First-principles data

We ran r2SCAN, against HSE06's band edges on substitutional Nb on the W site (NbW) in BiCuW$_{2}$O$_{8}$ (C2/c, #15) and found that its E$_{A}$ − E$_{V}$ is 0.93 eV and its deepest defect level measured from the nearest band edge is 0.93 eV. We ran r2SCAN+rVV10 on Sr$_{3}$NiRh (R3m, #160) and found that its maximum atomic magnetic moment μ$_{max}$ is 0.25 μB, its saturation magnetization is 0.00 T, its magnitude of the spin polarisation P at the Fermi energy is 0.0 % and its energetic preference for ferromagnetism over the lowest-lying alternative ordering is -3 meV per magnetic atom. When Si, doped with 10^18 cm⁻³ Ga and 10^19 cm⁻³ C, grown at 1000 °C is calculated with VASP (PBEsol), the log10 of the hole concentration in cm⁻³ is 17.91. When Sr$_{3}$Sn$_{4}$Se$_{7}$ (C2, #5) (start: r²SCAN) is calculated with GW (G₀W₀@r2SCAN), the computed VBM–CBM gap is 1.4 eV. We ran r²SCAN on YThP2 (R-3m) and found that its ρ$_{calc}$ is 6.60 g/cm³, its formation energy with respect to competing phases is 6 meV per atom, its cohesive energy E$_{c}$ is 6.02 eV per atom and its D(E$_{F}$) is 0.35 per eV per atom. We ran r2SCAN, against HSE06's band edges on a H interstitial ($\mathrm{H_{i}}$) in silver thiophosphate (Pmn2$_{1}$, #31) and found that its donor ionization energy ΔE$_{D}$ from the conduction band edge is 0.83 eV, its H$_{i}$ acceptor level above the VBM is 1.42 eV and its deepest defect level measured from the nearest band edge is 0.83 eV. We ran r2SCAN+rVV10 on VReO$_{6}$ (C2, #5) and found that its volume is 12 Å³/atom. When As-doped Al$_{8}$Ga$_{28}$N$_{36}$ is calculated with VASP (PBE+U), the E$_{t}$ − E$_{v}$ is 0.3470 eV, the log₁₀ of the hole capture coefficient C$_{p}$ is -6.44 cm³/s, the DLTS peak temperature T$_{m}$ is 166 K and the PL energy is 3.14 eV. When InSn$_{2}$TaO$_{8}$ (C2/c, #15) is calculated with HSE, the computed direct gap E$_{g}$^dir is 4.40 eV. We ran r²SCAN on NpNiBN (P4/nmm) and found that its maximum atomic magnetic moment μ$_{max}$ is 2.86 μB, its saturation magnetization is 0.90 T, its magnitude of the spin polarisation P at the Fermi energy is 26 % and its energetic preference for ferromagnetism over the lowest-lying alternative ordering is 18 meV per magnetic atom. When the (010) surface of BaCe4Rh5 (Cmcm) is calculated with GGA-PBE, the γ$_{surf}$ is 0.1 J/m2. We ran r²SCAN on barium hexafluoroplatinate (R$\bar{3}$, #148) and found that its ρ$_{calc}$ is 6.52 g/cm³, its formation energy with respect to competing phases is -207 meV per atom and its cohesive energy E$_{c}$ is 4.30 eV per atom. We ran vdW-DF-cx on cesium hexabromotungstate(IV) (Fm$\bar{3}$m, #225) and found that its volume is 33 Å³/atom. In the lab, Cs2WBr6 (Fm-3m) shows a volume of 34.34 Å³/atom (diffraction). When GaAs containing 10^18.45 Be atoms/cm³, grown at 900 °C and anion richness 0.4 (0 = anion-poor, 1 = anion-rich) is calculated with VASP (PBEsol with hybrid band edges), the log10 of the hole concentration in cm⁻³ is 18.45, the base-10 logarithm of the compensating charge per cubic centimeter is 14.63 and the chemical-potential supersaturation is -0.746 eV. We ran BEEF-vdW on Nb$_{5}$CuSn$_{3}$ (P6$_{3}$/mcm, #193) and found that its formation energy per atom is -0.1 eV per atom. We ran effective-mass theory with HSE06 parameters and dopant level on GaP:Mg ([Mg] = 1.5×10¹³ cm⁻³, ε = +0.5%) (remark: the next with an even envelope) and found that its next-level splitting is 28.8 meV.